Calculated properties

Task: estimate the HSE06 result for PbGe2Si5 (space group Cm, No. 8) (keeping the Sn2PbSi5 lattice).
Answer: calculated minimum vertical band gap 0.387 eV

Q: What does PBEsol give for AgLaSi (space group I41md, No. 109)?
A: The lowest q = 0 optical phonon frequency ν_opt (minus sign if imaginary) is 76.51 cm-1.

Task: estimate the HSE06 result for MgCu2GeTeSe3 (space group Cm).
Answer: formation energy from the elements -0.56 eV/atom

Task: estimate the PBEsol result for zinc-blende GeC (space group F-43m).
Answer: Voigt–Reuss–Hill shear modulus 152.7 GPa, Young's modulus (Voigt–Reuss–Hill average) 359.6 GPa, elastic stiffness constant C11 328.8 GPa, elastic stiffness constant C12 114.5 GPa, elastic stiffness constant C44 193.5 GPa and maximum phonon frequency at Γ (simulation cell) 747.0 cm-1

Task: estimate the r²SCAN+rVV10 result for L12 Pt3Pb (space group Pm-3m).
Answer: volume per atom 17.0 Å^3/atom
In the lab, it shows a volume of 16.71 Å³/atom (diffraction).

Task: estimate the HSE06 result for PdPtSc2 (space group Fm-3m, No. 225).
Answer: calculated band gap 0.00 eV

Q: What does HSE06 give for AlZn4 (space group Cmmm, No. 65)?
A: The calculated band gap is 0.00 eV.

Q: What does HSE06 give for PbNiFe2 (space group F-43m, No. 216)?
A: The calculated band gap is 0.00 eV.

Task: estimate the LDA result for AlCuTi (space group P63/mmc, No. 194).
Answer: lowest q = 0 optical phonon frequency ν_opt (minus sign if imaginary) 111.1 cm-1

Q: What does vdW-DF3-opt1 give for V4MoAl (space group P4/mmm)?
A: The density of states N(E) averaged over approximately E_F ± 0.4 eV is 0.961 states/eV per atom.

Task: estimate the r²SCAN result for Zn2Cd2BeS5 (space group Imm2, No. 44).
Answer: m_h* (harmonic average over directions) 0.432 mₑ

Task: estimate the PBEsol result for La6MoO12 (space group R-3) (+1.5% biaxial strain in the (10-10) plane).
Answer: lowest q = 0 optical phonon frequency ν_opt (minus sign if imaginary) 78.84 cm-1, average ε_∞ 5.010 and mean long-wavelength refractive index 2.238

Task: estimate the MACE-MPA-0 (machine-learned potential) result for WK2OCl5 (space group I4mm, No. 107) (remark: without LO-TO splitting).
Answer: highest optical phonon frequency at Γ 848 cm-1

Q: What does HSE06 give for diindium trioxide (In2O3) (space group C2/m, No. 12)?
A: The calculated band gap is 2.10 eV.
When In2O3 (cubic, Ia-3) is measured, the band gap is 2.6 eV (indirect, forbidden).

Q: What does r²SCAN give for Ti2RhPtPb2 (space group P-6m2) (on the lattice of Ti2RhPtAl2)?
A: The lowest q = 0 optical phonon frequency ν_opt (minus sign if imaginary) is 65.75 cm-1.

Q: What does r²SCAN give for hcp elemental ruthenium (under uniaxial strain of +3% in the [0001] direction, other dimensions fixed)?
A: The lowest q = 0 optical phonon frequency ν_opt (minus sign if imaginary) is 181.8 cm-1.

Task: estimate the PBEsol result for N2H8AtCl (space group F-43m, No. 216) (under 6 GPa pressure).
Answer: calculated minimum vertical band gap 4.240 eV

Task: estimate the r²SCAN result for NiCuMoTi3 (space group I4/mmm, No. 139) (remark: doubtful: the cell and its end members may not have kept one structure).
Answer: mixing energy relative to Ti3MoCu2 and Ti3MoNi2 in the P4/mmm structure 2.649 meV per atom

Q: What does r²SCAN+rVV10 give for GaCuNiSr (space group R3m, No. 160)?
A: The volume per atom is 19.7 Å^3/atom.

Q: What does PET-OMat-S+D3(BJ) (machine-learned potential) give for β-cristobalite silicon(IV) oxide (space group I-42d, No. 122) (+1.5% shear, axes [110] and [001])?
A: The lowest q = 0 optical phonon frequency ν_opt (minus sign if imaginary) is 154.9 cm-1.

Q: What does PBEsol give for MoWNbTa (space group P4mm, No. 99)?
A: The direction-averaged ρλ is 7.046 10⁻¹⁶ Ω m², the basal-plane resistivity scaling figure of merit (ρ_0λ) is 6.913 10⁻¹⁶ Ω m², the product of resistivity and electron mean free path along the c direction is 7.330 10⁻¹⁶ Ω m², the ν_H is 0.344, the v_L (polycrystal) is 5.085 km s⁻¹ and the aggregate shear-wave velocity V_S is 2.476 km s⁻¹.

Q: What does r²SCAN give for BeZn2STe2 (space group P63mc) (-3% biaxial strain in the (11-20) plane)?
A: The lowest q = 0 optical phonon frequency ν_opt (minus sign if imaginary) is 27.76 cm-1.

Task: estimate the r²SCAN result for Rb3AuI2 (space group I4/mmm).
Answer: calculated minimum vertical band gap 3.343 eV

Q: What does PBEsol give for Ti3MgC (space group Pm-3m)?
A: The bulk modulus B_0 is 141 GPa.